SnTe [Pnma, orthorhombic] ([010], [001] shear strain component = +5.4%) was studied in rev-vdW-DF2, where its density of states within about 0.2 eV of the Fermi level equals 0.033 states/eV per atom, its energy relative to the unstrained cell equals 11.29 meV/atom and its shear stress equals 2.059 GPa. Within r2SCAN, Zr2CrWTa4C8 [P-1] is found to have a density of states within about 0.4 eV of the Fermi level of 0.297 states/eV per atom, a spin polarisation near the Fermi level of -1.83 % and a largest spin moment on one atom of 2.386 μB. Within r2SCAN, Fe2Pt [P-3m1, trigonal] is found to have a volume of 13.4 Å³/atom. WSBr4 [P-1, triclinic] (at 0.5 GPa) was studied in HSE06+D3 (remark: doubtful), where its hole mass (harmonic mean over directions) equals 2.247 m_e. Within PBEsol+SOC, W2FePt9 [P4/mmm, tetragonal] is found to have a net moment of 0.24 μB/atom. CaFeOTe [P21/m, monoclinic] (biaxial ε∥ = -1%, (001) plane) was studied in PET-OMat-S (machine-learned potential), where its volume equals 20.9 Å³/atom. Sc2TiN3 [Cmmm, orthorhombic] was studied in PBEsol, where its bulk modulus equals 239 GPa. AuCd5Ga4 [R-3m, rhombohedral] was studied in PET-MAD-S 1.6 (machine-learned potential), where its lowest optical phonon at the zone centre (negative if imaginary) equals 11.73 cm⁻¹. Within PET-OMAD-S (machine-learned potential), Lu4Sb2BiAs [R3m] (R3m order with 30% unlike pairs) (remark: doubtful: it relaxed to a cell whose proportions differ from the given one's by over 8%) is found to have a transverse speed of sound in a polycrystal of 1.437 km/s and an elastic Debye temperature of 160.8 K. Within HSE06, tetragonal SiS2 (at 1.5 GPa) is found to have a mean electron mass of 0.47 m_e. Hf2Zr2N3 [R3m, rhombohedral] (uniaxial strain ∥ [0001]: -1.6%) was studied in r2SCAN, where its volume equals 13.4 Å³/atom. Within r2SCAN, antiperovskite La3InN is found to have a volume of 27.1 Å³/atom. Measurements on La3InN (Pm-3m) find a volume of 26.96 Å³/atom (diffraction). Sc4CSb2 [I4/mmm, tetragonal] was studied in r2SCAN, where its density of states within about 0.2 eV of the Fermi level equals 0.880 states/eV per atom, its shear modulus (Hill average) equals 48.17 GPa, its Young's modulus (Hill average) equals 121.2 GPa, its elastic constant C11 equals 178.3 GPa, its elastic constant C12 equals 27.13 GPa and its elastic constant C13 equals 39.11 GPa. isoferroplatinum (FePt3) ((001) plane strained biaxially by +1.6%, remaining dimensions unchanged) was studied in LDA (remark: not the ground state), where its mean in-plane stress, positive in tension equals 8.608 GPa. Within vdW-DF-cx, HgI [I4/mmm, tetragonal] ((001) plane strained biaxially by -3%, remaining dimensions unchanged) (remark: doubtful: it relaxed to a cell whose proportions differ from the given one's by over 8%) is found to have a theoretical band gap of 0.29 eV. When HgI (I4/mmm) is measured, the band gap is 2.37 eV (at 300 K, by optical absorption, on a single crystal). ZrPd5In [P4/mmm, tetragonal] was studied in SG4 (remark: without LO-TO splitting), where its top optical phonon equals 216 cm-1. NbWB2 [P1, triclinic] (P1 site ordering, fraction of unlike pairs = 60%) was studied in PBEsol (remark: doubtful: it relaxed to a cell whose proportions differ from the given one's by over 8%), where its energy of formation equals -0.66 eV/atom. Within PBEsol, Sn5Si4C3 [Pm, monoclinic] is found to have an energy of formation of 0.49 eV/atom. Within PBEsol, Li2YScS4 [P2/m, monoclinic] (remark: without LO-TO splitting) is found to have a top optical phonon of 339 cm-1. RhCo3 [P-6m2, hexagonal] was studied in HSE06, where its volume equals 12.5 Å³/atom. A 2D slab of In2TeSe was studied in vdW-DF-cx (remark: doubtful), where its ionization energy equals 5.65 eV. Within PBEsol, LuCu2O4 [I41/a, tetragonal] is found to have a density of states within about 0.4 eV of the Fermi level of 0.402 states/eV per atom, a spin polarisation near the Fermi level of 27.36 % and a largest spin moment on one atom of 0.227 μB. Within r2SCAN, B7As3Sb4 [R3] (-1.2% biaxial strain in the (0001) plane) is found to have a mean electron mass of 0.30 m_e. Within HISS, Mn2Hf2CSi2 [I4/mmm, tetragonal] (nonmagnetic calculation) is found to have a density of states within about 0.4 eV of the Fermi level of 0.366 states/eV per atom. Au7Mn2 [P-31m, trigonal] was studied in LDA (VWN) (remark: not the ground state), where its density of states within about 0.2 eV of the Fermi level equals 0.487 states/eV per atom, its spin polarisation near the Fermi level equals -38.60 % and its largest spin moment on one atom equals 3.908 μB. Ba2MgP2 [Cmc21] was studied in PET-MAD-S 1.6 (machine-learned potential), where its energy of formation equals -1.22 eV/atom. Within PET-OMat-S (machine-learned potential), RhCu5 [R32, rhombohedral] is found to have an elastic constant C44 of 40.23 GPa, a Poisson's ratio (Hill average) of 0.353, a longitudinal speed of sound in a polycrystal of 4.872 km/s, a transverse speed of sound in a polycrystal of 2.321 km/s and an elastic Debye temperature of 336.4 K. Within PBEsol, LaRhIn4Si2 [P4/mmm, tetragonal] is found to have a volume of 21.7 Å³/atom. CdZn3O4 [Cm, monoclinic] was studied in PBEsol, where its bulk modulus equals 130 GPa. V3Co2Pt [P4/mmm, tetragonal] was studied in r2SCAN, where its bulk modulus equals 252 GPa. ScAgHfTe4 [Imma, orthorhombic] was studied in r2SCAN, where its volume equals 31.0 Å³/atom. Within r2SCAN+D3(BJ), As2TeSeBr2 [Cm, monoclinic] is found to have a density of states within about 0.4 eV of the Fermi level of 0.198 states/eV per atom.